Computed values

DFT-r2SCAN predicts that WMo₂Si₆ (Fmmm, No. 69) (no spin) has a ρ of 7.51 g/cm3, an E_coh of 5.67 eV/atom and an electronic DOS g(E_F) of 0.066 per eV per atom. r²SCAN+D4 gives chalcopyrite CdGeP2 (I-42d) a formation energy of -0.17 eV/atom. When CdGeP2 (I-42d) is measured, the formation enthalpy is -97.2 kJ/mol, or -0.252 eV/atom. DFT-HSE06 predicts that LiAlSi (F4̄3m, No. 216) has a calculated bandgap energy of 0.48 eV. r²SCAN+rVV10 predicts that Na₂In₂GeS₆ (Fdd2, No. 43) has a total magnetic moment per atom of 0.00 Bohr magnetons per atom. r²SCAN+rVV10 gives TaON (I4₁md, No. 109) a cell volume per atom of 13.0 Å^3/atom. When TaON (P21/c) is measured, the volume is 10.76 Å³/atom (diffraction). DFT-PBE gives Cs2CrO4 (C2/m) a formation energy of -2.03 eV/atom. Measurements on Cs2CrO4 (Pnma) find a formation enthalpy of -341.57 kcal/mol (298 K). r²SCAN+rVV10 gives NiCoFe₂Se₈ (P2₁/c, No. 14) a formation energy of -0.33 eV/atom. DFT-r2SCAN gives CeMo₂Si₂C (P4/mmm, No. 123) a cell volume per atom of 15.9 Å^3/atom. DFT-HSE06 predicts that Li₅Mg₂Cd₃P₅ (I4̄m2, No. 119) has a calculated direct gap E_g^dir of 2.08 eV. DFT-r2SCAN predicts that K₄Cu₄AlF₁₅ (P2₁/m, No. 11) has a cell volume per atom of 13.2 Å^3/atom. r²SCAN+rVV10 gives Ba₅Gd₂Te₄Se₄ (Cmmm, No. 65) a cell volume per atom of 37.6 Å^3/atom. r²SCAN+U gives RbCuFeF₇ (Amm2, No. 38) a ρ of 4.05 g/cm3 and a decomposition energy (negative if stable) of 3 meV per atom. PBEsol+DMFT at 600 K with a fixed double counting gives Ta₃Co₅B₂ (P4/mbm, No. 127) (double counting: fixed, kelvin: 600) a smaller of the magnetic-ion shares of the valence and conduction band edge states in DMFT, taken as 0 when no gap exists or a wide band sets it of 0.0 %. r²SCAN+U predicts that Na7Fe6O13 (R-3) has a cell volume per atom of 10.9 Å^3/atom. a Pourbaix diagram (r²SCAN, with tabulated energies of ions and oxides) predicts that TlHg2GaSe4 (P-421c) has a worst-case fractional loss of atoms except O and H by dissolution or volatilisation at pH 1 for potentials from −0.7 to 0.7 V of 75 %, a Pilling–Bedworth ratio for the O-containing solids formed at the material's least stable point from −0.7 to 0.7 V at pH 1 of 0.0 and a maximum aqueous decomposition free energy ΔG_pbx between −0.7 and 0.7 V at pH 1 of 0.38 eV/atom. DFT-r2SCAN gives Rb₂MgF₄ (Fddd, No. 70) a formation energy of -3.24 eV/atom.